{"compound": "FeCo3Al2", "space_group": "P4/mmm", "system": "(110) surface", "method": "RPBE", "remark": "on (110), next to Al, Co and Fe", "E_ads(dissociated N2, adjacent fragments, RPBE) [eV]": -0.09}
{"compound": "La5Si4", "space_group": "P41212, no. 92", "method": "r2SCAN", "shear modulus [GPa]": 29, "E [GPa]": 75}
{"compound": "Ga4Sb2SnTe(110)", "space_group": "I-42m, no. 121", "method": "band alignment in G0W0 (on r2SCAN's bands)", "ionization energy (G0W0) [eV]": 5.14, "EA (G0W0) [eV]": 4.41, "conduction-band margin for H₂ generation at pH 7 from one-shot GW [eV]": -0.38, "depth of the G₀W₀ valence band maximum below the water oxidation level at pH 7 [eV]": -0.11, "lower of the G0W0 driving forces for HER and OER on the most stable facet at pH 7 [eV]": -0.38}
{"compound": "Nb6ReAu", "space_group": "Pm-3", "system": "(312) surface", "method": "r2SCAN", "work function φ [eV]": 3.94}
{"compound": "GeLa", "space_group": "Pnma, no. 62", "method": "PBEsol, Reuss's bound at 300 K", "Reuss-averaged bulk modulus at 300 K (PBEsol) [GPa]": 67.3}
{"compound": "Ca2Ir3Mn", "space_group": "R-3m, no. 166", "method": "r2SCAN", "volume [Å^3/atom]": 17.8}
{"compound": "Ba8Co7O21", "space_group": "Cc, no. 9", "method": "r2SCAN+U", "remark": "the magnetic order is undecided", "magnetic moment [μB/atom]": 0.00}
{"compound": "RhSn2", "space_group": "Cmce", "method": "r2SCAN", "volume [Å^3/atom]": 20.5, "lab value": "RhSn2 (I4/mcm): volume 19.25 Å³/atom (diffraction)"}
{"compound": "Ge64Ni", "space_group": "R-3m, no. 166", "method": "r2SCAN", "B0 [GPa]": 71}
{"compound": "Ni2RhZr", "space_group": "P4/mmm, no. 123", "method": "r2SCAN", "calculated density [g cm⁻³]": 9.45, "decomposition energy ΔEd (compound minus competing phases) [meV atom⁻¹]": -7, "cohesion energy [eV per atom]": 5.66, "DOS(EF) [per eV per atom]": 0.64}
{"compound": "GeHf3O8", "space_group": "I-42m, no. 121", "method": "r2SCAN", "depth of the electron polaron state below the conduction band minimum [eV]": 2.46, "electron self-trapping energy [eV]": 0.90, "E_CBM − E_level for an electron self-trapped on hafnium [eV]": 0.00}
{"compound": "W3Al2C", "space_group": "P4132", "system": "(221) surface", "method": "r2SCAN", "surface energy γ [J m⁻²]": 2.21}
{"compound": "LaMo2O8Rb", "space_group": "P4/nnc, no. 126", "method": "HSE06", "volume [Å^3/atom]": 16.7}
{"compound": "NiPdTe(110)", "space_group": "Pnma, no. 62", "system": "spin-unpolarized", "method": "PBEsol", "work function φ [eV]": 4.69}
{"compound": "GaIn3O6", "space_group": "Ia-3, no. 206", "system": "fluorine in an interstitial position (F_i)", "method": "the study of a defect (r2SCAN, against HSE06's band edges, with one trapped carrier's self-interaction removed)", "E_form (mid-gap Fermi level, growth conditions favoring the defect) [eV]": 1.57, "interstitial formation energy at mid-gap (elemental reference) [eV]": -1.26}
{"compound": "F3RbSn", "space_group": "R-3, no. 148", "method": "vdW-DF-cx", "magnetic moment [μB/atom]": 0.00}
{"compound": "AsLiRh2", "space_group": "Fm-3m, no. 225", "method": "r2SCAN", "shear modulus [GPa]": 76, "E [GPa]": 201}
{"compound": "KLiO7S2", "space_group": "P-1, no. 2", "method": "r2SCAN", "calculated density [g cm⁻³]": 2.58, "decomposition energy ΔEd (compound minus competing phases) [meV atom⁻¹]": -11, "cohesion energy [eV per atom]": 4.37}
{"compound": "C6H18B10O2", "space_group": "P-1", "system": "(011) surface", "method": "r2SCAN+rVV10", "surface energy γ [J m⁻²]": 0.12}
{"compound": "Se2Tb2Te", "space_group": "Immm, no. 71", "method": "r2SCAN+rVV10", "calculated density [g cm⁻³]": 6.27, "decomposition energy ΔEd (compound minus competing phases) [meV atom⁻¹]": 20}
{"compound": "Al3CTa5(10-10)", "space_group": "P63/mcm, no. 193", "system": "sites: 1", "method": "RPA, on RPBE's structures", "fluorine adsorption energy in the random phase approximation [eV]": -1.47}
{"compound": "Ag8Zn3NiSc4F28", "space_group": "P-1", "system": "(011) surface", "method": "r2SCAN", "surface energy γ [J m⁻²]": 0.48}
{"compound": "NaIr2Si2", "space_group": "I4/mmm", "system": "(001) surface", "method": "the study of adsorption in HSE06+D4 (starting from r2SCAN's structures)", "ΔE_ads(CO) at the HSE06-D4 level [eV]": -0.37}
{"compound": "Fe2MoO4", "space_group": "Imma, no. 74", "method": "r2SCAN", "volume [Å^3/atom]": 11.1}